Task: estimate the DFT-r2SCAN result for La2Ni3 (Cmce) (remark: without LO-TO splitting).
Answer: highest-frequency Γ mode without LO–TO splitting 232 cm^-1

Task: estimate the DFT-r2SCAN result for Ba2CaB6O12 (R-3c) (remark: without LO-TO splitting).
Answer: highest-frequency Γ mode without LO–TO splitting 1539 cm^-1

Q: What does r2SCAN+U give for InAlCr2O6 (R3) (remark: without LO-TO splitting)?
A: The highest-frequency Γ mode without LO–TO splitting is 677 cm^-1.

Task: estimate the DFT-r2SCAN result for KLa2NbO6 (C2/m, monoclinic) (remark: without LO-TO splitting).
Answer: highest-frequency Γ mode without LO–TO splitting 794 cm^-1

Task: estimate the DFT-r2SCAN result for Sr2MoO5 (C2/m, monoclinic) (remark: without LO-TO splitting).
Answer: highest-frequency Γ mode without LO–TO splitting 917 cm^-1

Task: estimate the DFT-r2SCAN result for HoCuIn (P-62m, hexagonal) (remark: without LO-TO splitting).
Answer: highest-frequency Γ mode without LO–TO splitting 181 cm^-1

Q: What does DFT-r2SCAN give for V (Pmma, orthorhombic) (remark: has imaginary modes; without LO-TO splitting)?
A: The highest-frequency Γ mode without LO–TO splitting is 292 cm^-1.

Task: estimate the DFT-r2SCAN result for Zr(AsO4)F (C2/m, monoclinic) (remark: without LO-TO splitting).
Answer: highest-frequency Γ mode without LO–TO splitting 955 cm^-1

Task: estimate the DFT-r2SCAN result for SnV4O12 (C2, monoclinic) (remark: without LO-TO splitting).
Answer: highest-frequency Γ mode without LO–TO splitting 1063 cm^-1

Task: estimate the DFT-r2SCAN result for ordered Ba0.5Sr0.5F2 (P4/mmm, tetragonal) (remark: without LO-TO splitting).
Answer: highest-frequency Γ mode without LO–TO splitting 340 cm^-1

Task: estimate the r2SCAN+rVV10 result for Cs3ZnCl5 (I4/mcm, tetragonal) (remark: without LO-TO splitting).
Answer: highest-frequency Γ mode without LO–TO splitting 296 cm^-1

Task: estimate the DFT-r2SCAN result for Er3GaS6 (Cmc21, orthorhombic) (remark: without LO-TO splitting).
Answer: highest-frequency Γ mode without LO–TO splitting 378 cm^-1

Task: estimate the DFT-r2SCAN result for Na3Ca2BiO6 (Fddd, orthorhombic) (remark: without LO-TO splitting).
Answer: highest-frequency Γ mode without LO–TO splitting 536 cm^-1

Task: estimate the DFT-r2SCAN result for LaC2IO6 (C2/c) (remark: without LO-TO splitting).
Answer: highest-frequency Γ mode without LO–TO splitting 1584 cm^-1

Task: estimate the DFT-r2SCAN result for LiMg(NH3)2(BH4)3 (P63/m, hexagonal) (remark: without LO-TO splitting).
Answer: highest-frequency Γ mode without LO–TO splitting 3514 cm^-1

Task: estimate the DFT-r2SCAN result for LiGaCl3 (Pnma, orthorhombic) (remark: without LO-TO splitting).
Answer: highest-frequency Γ mode without LO–TO splitting 370 cm^-1

Task: estimate the DFT-r2SCAN result for LiSrBO3 (P21/c, monoclinic) (remark: without LO-TO splitting).
Answer: highest-frequency Γ mode without LO–TO splitting 1311 cm^-1

Q: What does r2SCAN+rVV10 give for cubic Cs3Sb (Fm-3m, cubic) (remark: without LO-TO splitting)?
A: The highest-frequency Γ mode without LO–TO splitting is 77 cm^-1.

Q: What does DFT-r2SCAN give for parafransoletite (Ca3Be2(HPO4)2(PO4)2·4H2O) (remark: without LO-TO splitting)?
A: The highest-frequency Γ mode without LO–TO splitting is 3491 cm^-1.

Q: What does DFT-r2SCAN give for Sr3Sc2TeO9 (P-3m1, trigonal) (remark: has imaginary modes; without LO-TO splitting)?
A: The highest-frequency Γ mode without LO–TO splitting is 827 cm^-1.

Q: What does DFT-r2SCAN give for Tm2Cu2O5 (Pna21, orthorhombic) (remark: without LO-TO splitting)?
A: The highest-frequency Γ mode without LO–TO splitting is 642 cm^-1.

Q: What does r2SCAN+rVV10 give for ordered Ga0.5Al0.5Te (P-6m2, hexagonal) (remark: without LO-TO splitting)?
A: The highest-frequency Γ mode without LO–TO splitting is 438 cm^-1.

Q: What does DFT-r2SCAN give for Sr2Nb2O7 (Cmcm, orthorhombic) (remark: has imaginary modes; without LO-TO splitting)?
A: The highest-frequency Γ mode without LO–TO splitting is 858 cm^-1.
In the lab, Sr2Nb2O7 (Cmc21) shows a highest zone-centre phonon of 864.9 cm⁻¹ (300 K, Raman scattering).

Task: estimate the DFT-r2SCAN result for Zn4B6O12S (I-43m, cubic) (remark: without LO-TO splitting).
Answer: highest-frequency Γ mode without LO–TO splitting 1078 cm^-1